First-principles data

η-TiNi₃ by vdW-DF-cx => volume 11 Å³/atom; vs lab value: volume = 11.67 Å³/atom (diffraction)